InAlSb2 (space group #115) by MS1 → calculated VBM–CBM gap 0.78 eV
InAl3P2Sb2 (space group #8), -1% equibiaxial strain in (001) by RS-DDH → calculated VBM–CBM gap 1.45 eV
rock-salt GaN (space group Fm-3m), +3% biaxial strain in the (110) plane by HISS → calculated VBM–CBM gap 2.04 eV; vs lab value: unstrained GaN (wurtzite, P63mc): band gap = 3.4 eV (optical)
alpha-cristobalite GeO2 by r2SCAN50+SOC → calculated VBM–CBM gap 9.52 eV; vs lab value: GeO2 (rutile, P42/mnm): band gap = 4.68 eV
ZrTiW4 (space group F-43m) by HISS → calculated VBM–CBM gap 0.00 eV
HfNbTa2Ge2 (space group Cmcm), at 5 GPa by PBEsol → calculated VBM–CBM gap 0.00 eV
CoGe2 (space group #64), +0.75% equibiaxial strain in (001) by PBEsol → calculated VBM–CBM gap 0.00 eV; vs lab value: unstrained CoGe2 (phase not stated): band gap = 0 eV (metallic, no gap)
CdHBr (space group #1) by DD-r2SCANH → calculated VBM–CBM gap 3.87 eV
ZnHgS2 (space group Pmn21), +1.5% biaxial strain in the (001) plane by PBEsol+D3(BJ) → calculated VBM–CBM gap 0.45 eV
δ-AuSn (space group P63/mmc), +1% uniaxial strain along [0001], other dimensions held by HSE06 → calculated VBM–CBM gap 0.00 eV; vs lab value: unstrained AuSn (B8_1, P63/mmc): band gap = 0 eV (a metal, no gap)
TiO2(B), +1.5% [001] uniaxial strain by MVS → calculated VBM–CBM gap 3.29 eV; vs lab value: TiO2 (TiO2 (B), C2/m): band gap = 3.0 eV (n-type)
Ga2AlNP2 (space group #156) by TM → calculated VBM–CBM gap 0.00 eV
LaAgTe2 (space group #19) by HISS → calculated VBM–CBM gap 1.85 eV
SnGe (space group #156) by HSE12s → calculated VBM–CBM gap 0.00 eV
shirokshinite (KNaMg2Si4O10F2) by HSE06 → calculated VBM–CBM gap 7.27 eV
RuPtZnAl (space group #216) by LDA → calculated VBM–CBM gap 0.00 eV
CaSc2TiO6 (space group #146) by evGW@r2SCAN → calculated VBM–CBM gap 6.88 eV
L10 CoPt (space group P4/mmm), -1.2% uniaxial strain along [110] by BLYP → calculated VBM–CBM gap 0.00 eV; vs lab value: unstrained CoPt (phase not stated): band gap = 0 eV (metallic, no gap)
SrO2 (space group #205) by HSE06 → calculated VBM–CBM gap 5.05 eV
YBiOS2 (space group #46) by DSH → calculated VBM–CBM gap 2.25 eV
TeOF2 (space group Pca21) by HSE06+D3(BJ) → calculated VBM–CBM gap 4.73 eV
Ru3Ir (space group #25), cell parameters taken from Ru3Ni by HISS → calculated VBM–CBM gap 0.00 eV
SnGeSSe (space group #59), under 1.5 GPa pressure by PBEsol → calculated VBM–CBM gap 0.00 eV
Al2NP (space group #26) by HSE06 → calculated VBM–CBM gap 1.39 eV
LiNbIrTl (space group #216) by BLYP → calculated VBM–CBM gap 0.53 eV
Ba2CaSbBr2Cl (space group #123) by HSE06 → calculated VBM–CBM gap 1.70 eV
SnGe7Si4 (space group #1) by HISS+SOC → calculated VBM–CBM gap 1.03 eV
Cd3Hg3S2Se4 (space group #164), cell parameters taken from Cd3Sn3S2Se4 by LDA → calculated VBM–CBM gap 0.00 eV
SrTa2S5O (space group Cm), +2% uniaxial strain along [001] by r2SCAN50 → calculated VBM–CBM gap 4.45 eV
Ca4PbTe5 (space group #139) by DD-RSH-CAM → calculated VBM–CBM gap 1.72 eV
MgV2O6 (space group C2/m) by WC → calculated VBM–CBM gap 2.51 eV
Na2RhO2F (space group #164) by B3LYP → calculated VBM–CBM gap 3.70 eV